Computed values

| Formula | Space group | Case | Functional | Remark | Result | observed |
|---|---|---|---|---|---|---|
| rhombohedral Mg3FeAlGeO8 | R3m | - | r2SCAN+U | - | density 4.23 g/cm³; energy above competing phases 52 meV/atom | - |
| trigonal CuScSe2 | P3m1 | temperature: 300 | Boltzmann equation in PET-MAD, on a structure that the potential relaxed and DFT didn't | - | mean lattice thermal conductivity at 300 K by the Boltzmann equation in a learned potential 3.89 W/(m K); lattice thermal conductivity in its best direction at 300 K by the Boltzmann equation in a learned potential 4.34 W/(m K); lattice thermal conductivity in its worst direction at 300 K by the Boltzmann equation in a learned potential 3.00 W/(m K); ratio of the best direction's lattice thermal conductivity to the worst's at 300 K by the Boltzmann equation in a learned potential 1.45; mean lattice thermal conductivity with one isotope of each element at 300 K by the Boltzmann equation in a learned potential 3.92 W/(m K); mean width of the phonons, as a share of their frequency, at 300 K by the Boltzmann equation in a learned potential 3.00 % | - |
| hexagonal Pt3TiO8 | P63mc | temperature: 300, grain: 50 | Boltzmann equation in PET-MAD, on a structure that the potential relaxed and DFT didn't | - | mean lattice thermal conductivity in grains of 50 nm at 300 K by the Boltzmann equation in a learned potential 7.03 W/(m K) | - |
| monoclinic AlWO4 | C2/m | - | r2SCAN with independent particles and G0W0's gap | - | Abbe number 18.1; electronic permittivity by independent particles 5.11; limiting solar efficiency of a film 500 nm thick 5.2 %; absorption coefficient at 589 nm 0.00 per μm | - |
| hexagonal Ti2VAl5B16 | P6/mmm | - | DFT-r2SCAN | - | formation energy -0.40 eV/atom | - |
| rhombohedral HgCd3Se8 | R-3 | temperature: 600, bands: hse06, carriers: electrons, doping: 19 | phonons at Γ and the response to a field (r2SCAN+rVV10) | - | static permittivity, as AMSET was given it 20.9; polar phonon's effective energy 12 meV | - |
| cubic FeHfTe | F-43m | - | DD-r2SCANH with spin-orbit coupling | - | excess of the least direct gap over the band gap by DD-r2SCANH 0.53 eV | - |
| tetragonal CaLu2Mg2Ti3O12 | I41/acd | - | DFT-r2SCAN | - | density 5.42 g/cm³; energy above competing phases 18 meV/atom; cohesive energy 6.55 eV/atom | - |
| hexagonal VMoMn2Si2 | P-62m | - | DFT-r2SCAN | - | volume 13.1 Å³/atom | - |
| rhombohedral AuGa2Te4 | R-3m | - | optB86b-vdW | - | density 6.98 g/cm³; energy above competing phases 109 meV/atom; states at Fermi level 0.71 per eV per atom | - |
| hexagonal Pd6Te5Se | P-62m | - | DFT-r2SCAN | - | shear modulus 17 GPa; Young's modulus 49 GPa | - |
| rhombohedral Na2LiTaNb2O6 | R3m | - | DFT-r2SCAN | - | formation energy -2.49 eV/atom | - |
| monoclinic Cs3NaPd2C4 | Cm | - | DFT-r2SCAN | - | formation energy 0.00 eV/atom | - |
| monoclinic Be2Si3O8 | C2 | - | DFT-r2SCAN | - | density 2.51 g/cm³; energy above competing phases 46 meV/atom; cohesive energy 6.38 eV/atom | - |
| orthorhombic Gd2WO6 | P212121 | - | derived from displacements and Berry phases for the dielectric response (r2SCAN) | - | mean frequency of the polar vibrations 189 cm⁻¹ | - |
| orthorhombic SbSe | Cmce | - | r2SCAN+rVV10 | - | formation energy -0.23 eV/atom | - |
| trigonal LiMg2SbP | P3m1 | - | r2SCAN, from the optical spectrum | - | plasma energy of the free electrons 3.29 eV | - |
| rhombohedral Li4Ag3Fe2Cr3O16 | R3m | - | r2SCAN+U | - | formation energy -1.55 eV/atom | - |
| Si3F10 | P-1 | - | DFT-HSE06 | - | calculated band gap 2.94 eV | - |
| BeB2C2 | Pbcn | (100) surface | DFT-r2SCAN | - | surface energy 0.92 J/m2 | - |
| orthorhombic Ta3SiC | Cmcm | - | DFT-r2SCAN | - | magnetic moment 0.00 μB/atom | - |
| tetragonal MgVS2 | P4/mmm | - | r2SCAN+rVV10 | - | volume 16.7 Å³/atom | - |
| hexagonal TiAl5 | P6322 | (11-22) face | DFT-r2SCAN | - | surface energy 1.27 J/m2 | - |
| tetragonal LiNiPdSb | P4/nmm | - | DFT-PBEsol | - | magnetic moment 0.00 μB/atom | - |
| orthorhombic CaMgZn2O4 | Pmn21 | - | DFT-r2SCAN | - | bulk modulus 120 GPa | - |
| orthorhombic Al9Sb5Te6 | Pmm2 | temperature: 300 | DFT-HSE06 | - | lattice thermal conductivity along c at 300 K by the Boltzmann equation in HSE06 2.25 W/(m K) | - |
| rhombohedral CdIn3AsSe4 | R3m | - | HSEsol | - | formation energy -0.60 eV/atom | - |
| tetragonal Cu2AuGa8 | P4/mmm | - | r2SCAN, from the Fermi surface | - | mean plasma frequency 7.00 eV | - |
| rhombohedral Mg5SiAs2 | R-3m | - | DFT-r2SCAN | - | formation energy -0.54 eV/atom | - |
| hexagonal ZrNiGe | P-62m | - | Boltzmann equation in r2SCAN | without scattering by electrons; metallic, and in good metals electrons carry most of the heat; the lattice part leaves out scattering by electrons, so may be too high | ratio of the best direction's lattice thermal conductivity to the worst's at 300 K by the Boltzmann equation in r2SCAN 2.38; lattice thermal conductivity in its worst direction at 300 K by the Boltzmann equation in r2SCAN 3.31 W/(m K); mean lattice thermal conductivity in r2SCAN at 300 K 4.8 W/(m K) | - |
| orthorhombic MnGe3O8 | Cmmm | - | DFT-HSE06 | - | calculated band gap 3.10 eV | - |
| monoclinic Ti3O5 | Cc | - | r2SCAN+U | - | volume 10.9 Å³/atom | Ti3O5 (Cmcm): volume = 10.77 Å³/atom (diffraction) |